DFT results

rhombohedral AuAlPI (R3m) by LDA (VWN) -> electronic DOS in a window of about ±0.2 eV centered on the Fermi energy 0.366 states/eV per atom, average band velocity magnitude at E_F 4.980 10⁵ m/s
TaMo3 (Cmmm) by DFT (PBEsol) -> volume 15.9 Å^3/atom
monoclinic CoPtNi2Si4 (Pm), +2% (010) biaxial strain, out-of-plane dimension fixed by PET-OMat-S (machine-learned potential) -> strain energy E_s 11.68 meV per atom, mean in-plane stress (negative in compression) 6.928 GPa
orthorhombic CoNiSi2 (Pmn21), +2% (100) biaxial strain, out-of-plane dimension fixed by GFN1-xTB (tight binding) -> strain energy E_s 10.07 meV per atom, mean in-plane stress (negative in compression) 5.726 GPa
trigonal ordered In0.5Ga0.5S (P-3m1), +1.5% isotropic strain within the (0001) plane by GW (G0W0 from PBE) -> calculated minimum direct energy gap 1.574 eV
2H-tin(IV) sulfide (P-3m1) by PBE+D3(BJ) -> volume 22.4 Å^3/atom
tetragonal CuFe7C2 (P4/mmm) by DFT (PBEsol) -> DOS at the Fermi level 0.536 states/eV per atom, spin polarization P close to the Fermi level -31.23 %, largest on-site spin moment 2.979 μ_B
orthorhombic AlB3As4 (Imm2) by DFT (r2SCAN) (remark: doubtful) -> electronic DOS in a window of about ±0.2 eV centered on the Fermi energy 0.042 states/eV per atom
alpha-HGaO2 by DFT (PBEsol) (remark: doubtful) -> hole effective mass (harmonic mean over directions) 2.675 m0
cubic TiCo2Bi (Fm-3m) by DFT (PBE) (remark: without LO-TO splitting) -> highest phonon wavenumber at q = 0 (without LO–TO splitting) 172 cm^-1
monoclinic BaSr3Si4N8 (Cm) by HSE06@PBE -> calculated bandgap 4.00 eV
tetragonal ScSnSe2I (I-4m2), +2% uniaxial deformation along [001] by DFT-LDA -> volume 31.9 Å^3/atom
trigonal GaPNSb (P3m1), in the unit cell of GaBNSb by LAK -> electronic DOS in a window of about ±0.2 eV centered on the Fermi energy 0.254 states/eV per atom, average band velocity magnitude at E_F 5.676 10⁵ m/s
β-nickel monoaluminide by DFT (r2SCAN) -> volume 11.7 Å^3/atom; vs experimental value: volume 11.96 Å³/atom (diffraction)
ZrHfN2 (P4/mmm), on the lattice of ZrTiN2 by PET-MAD-S 1.6 (machine-learned potential) -> bulk modulus 309 GPa
trigonal MoSSe (P-3m1) by PBE+D3(BJ) -> relative energy E_rel (reference: P3m1 ordering) -0.425 meV per atom
rhombohedral CsLiTa2O6 (R3m) by DFT (PBEsol) -> electron effective mass 0.69 m0
rhombohedral In4GaP3As2 (R3m) by GFN1-xTB (tight binding) -> lowest optical phonon frequency at Γ (imaginary shown as negative) 23.55 cm^-1
tetragonal indium(III) antimonide (P4/mmm) by PBE+SOC -> electronic DOS in a window of about ±0.2 eV centered on the Fermi energy 0.544 states/eV per atom, average band velocity magnitude at E_F 10.27 10⁵ m/s
orthorhombic KVSb4 (Pnma) by DFT (PBE) -> unit cell dimension a 8.698 Å, b lattice parameter 4.749 Å, c-axis lattice parameter 17.62 Å
orthorhombic NbW6 (Fmmm), ε = +1% along [001], all other strain components zero by DFT (PBE) -> mean NN distance 2.766 Å, shortest W–X distance (X in the first shell) 2.763 Å, maximum first-shell bond length around tungsten 3.268 Å
tetragonal tantalum phosphide (I41md), -2.4% uniaxial deformation along [100] by DFT-LDA -> volume 15.1 Å^3/atom
tetragonal ordered AlP0.5As0.5 (P-4m2) by DFT (PBE) -> Hill shear modulus 44.44 GPa, modulus of elasticity (Hill average) 111.1 GPa, stiffness matrix element C11 141.7 GPa, stiffness matrix element C12 27.17 GPa, stiffness matrix element C13 53.60 GPa
monoclinic Ti4CN3 (C2/m) by MACE-MPA-0 (machine-learned potential) -> lowest optical phonon frequency at Γ (imaginary shown as negative) 175.7 cm^-1
rhombohedral LuAl3O6 (R3), -1.6% uniaxial deformation along [1-100] by HSEsol -> calculated bandgap 6.66 eV
rhombohedral barium titanium oxide, +3% (0001) biaxial strain, out-of-plane dimension fixed by GLLB-SC (remark: doubtful: the result may have an error that comes from the set-up or the analysis) -> hole effective mass (harmonic mean over directions) 1.905 m0
tetragonal Rb4Cd2CS2 (P4/mmm) by DFT-LDA -> electronic DOS in a window of about ±0.2 eV centered on the Fermi energy 0.650 states/eV per atom
monoclinic Zn3Sn2Te5 (C2/m) by DFT (PBEsol) -> mean distance between the zinc site and the 6 closest atoms 2.911 Å
Co3NiSi4 (R3), at 6 GPa by GFN1-xTB (tight binding) -> volume 11.3 Å^3/atom
orthorhombic ordered CsCl0.6Br0.4 (Immm) by DFT (PBEsol) -> electron effective mass 0.39 m0
Ag3Cu3Sn2 (P-6m2) by MACE-MPA-0 (machine-learned potential) -> formation enthalpy 0.07 eV per atom
tetragonal Sr2TiRuO6 (P4/mmm) by DFT (r2SCAN) (remark: doubtful) -> net magnetic moment μ 0.20 μB/atom